Crystal & Symmetry & Case & Functional & Remark & Result & lab value \\
\hline
ScPO4 & P21/c & - & PET-OMAD-S (machine-learned potential) & - & volume per atom 9.3 A^3/atom & ScPO4 (I41/amd): volume = 10.43 Å³/atom (diffraction) \\
F6 Sc1 Tl1 & R-3 & under uniaxial strain of +3.6% in the [0001] direction, other dimensions fixed & TM & - & theoretical smallest direct gap 3.948 eV & - \\
CaCoCu2 & R3m & - & r2SCAN+rVV10 & - & theoretical bandgap 0.00 eV & - \\
Cu3 Hg2 & C2/m & - & DFT-HSE06 & - & lowest Γ-point phonon frequency excluding acoustic modes (imaginary reported as negative) 54.18 cm^-1 & - \\
Ca2 Ga1 O6 Pt1 & R-3 & P = 4 GPa & MACE-MPA-0 (machine-learned potential) & without LO-TO splitting & highest phonon wavenumber at q = 0 (without LO–TO splitting) 675 cm^-1 & - \\
As4 Ge3 & I-43d & at the lattice parameters of Zr3As4 & DFT-r2SCAN & without LO-TO splitting & highest phonon wavenumber at q = 0 (without LO–TO splitting) 296 cm^-1 & - \\
Se1 Sr3 Te2 & P-3m1 & - & MACE-MPA-0 (machine-learned potential) & - & GH 22.14 GPa; modulus of elasticity (Hill average) 54.81 GPa; elastic stiffness coefficient c11 62.31 GPa; elastic stiffness coefficient c12 18.56 GPa; elastic stiffness coefficient c13 23.62 GPa; elastic stiffness coefficient c33 57.49 GPa & - \\
K1 S1 Tl1 & P21/m & - & mBEEF & - & me* 0.48 m0 & - \\
Ge1 Mg1 S3 & R-3 & - & AFQMC & - & energy of cohesion 3.712 eV per atom & - \\
Hg1 Mg4 S5 & I-4m2 & - & DFT-HSE06 & - & theoretical bandgap 2.92 eV & - \\
Sn1 Ta1 V1 & Imma & - & DFT-PBEsol & - & lowest Γ-point phonon frequency excluding acoustic modes (imaginary reported as negative) 30.27 cm^-1; electron-phonon coupling constant λ 0.622; average distance an electron travels between collisions at 300 K 2.292 nm & - \\
Mo1 O6 Zn3 & R3 & - & DFT-r2SCAN & - & lattice parameter a 5.183 Å; lattice constant c 13.90 Å; density 5.978 g/cm^3; mean NN distance 1.895 Å; minimum first-shell distance around Mo 1.813 Å; maximum first-shell Mo–neighbour separation r_max 1.813 Å & - \\